First-principles data

We ran MACE-MPA-0 (machine-learned potential) on MnAu5Sb (P4/mmm) and found that its C44 is 19.18 GPa, its Poisson's ratio (Hill) is 0.408, its polycrystalline longitudinal elastic wave velocity vl is 2.825 km/s, its aggregate shear-wave velocity VS is 1.111 km/s and its ΘD (elastic) is 137.7 K.

We ran HSE on Mo2Se3Te (R3m) and found that its calculated bandgap is 0.96 eV. In experiments on Mo2Se3Te (alloy, P63/mmc), the optical gap is 1.42 eV (1 layer, photoluminescence peak).

When SrAl2SnO6 (R32) is calculated with optB88-vdW, the calculated Eg^dir is 0.800 eV.

When TiCoGe (Pnma) is calculated with r²SCAN, the electronic density of states near the Fermi level (within about 0.4 eV) is 0.711 states/eV per atom.

We ran r²SCAN on LaNi2S4 (I41/a) (AFM stacking of FM (001) layers) and found that its electronic density of states near the Fermi level (within about 0.4 eV) is 0.469 states/eV per atom and its maximum spin magnetic moment on a single atom is 0.489 Bohr magnetons.

We ran rigid-ion Morse (force field) on NiTiO3 (R32) ((0001) biaxial strain, ε = -4.5%) (remark: not the ground state) and found that its atomic volume is 9.6 Å3/atom. In experiments on unstrained NiTiO3 (R-3), the volume is 10.08 Å³/atom (diffraction).

We ran r²SCAN on Ca2LiAuIn4 (Amm2) (lattice parameters set to Sr2LiAuIn4 values) and found that its average nearest-neighbor distance is 2.991 Å and its average Ca-site bond length (13 nearest neighbors) is 3.511 Å.

When CoCuBi3 (P63mc) is calculated with vdW-DF-C09, the calculated bandgap is 0.00 eV.

When In3BAs4 (Cm) is calculated with mTASK, the calculated Eg^dir is 0.234 eV.

When GeAl2S4 (C2/m) is calculated with r²SCAN, the formation energy per atom is -0.89 eV/atom.

When Pt2PbGe2 (P63/mmc) is calculated with HSE (remark: without LO-TO splitting), the top zone-centre optical mode is 200 cm-1.

When C18H12N6NiS4 (P-1) is calculated with r2SCAN+D3(BJ), the longest center-to-vertex distance in the C coordination polyhedron is 1.406 Å.

We ran TPSSh on cubic double perovskite Sr2AlTaO6 (-2% uniaxial strain parallel to [110]) and found that its calculated Eg^dir is 4.465 eV and its median photon energy of the optical transitions is 10.45 eV.

When CaPbTeO6 (P312) (on the lattice of SrPbTeO6) is calculated with MACE-MPA-0 (machine-learned potential), the VRH shear modulus G is 27.76 GPa, the Young's modulus (Voigt–Reuss–Hill average) is 71.91 GPa, the C11 is 156.1 GPa, the C12 is 83.45 GPa, the C13 is 12.09 GPa and the C33 is 71.97 GPa.

We ran r²SCAN on NiAs-type TiSb (remark: without LO-TO splitting) and found that its top zone-centre optical mode is 240 cm-1.

We ran HSE on In4Al3P4As3 (R3m) (0.5 GPa) and found that its calculated bandgap is 1.60 eV.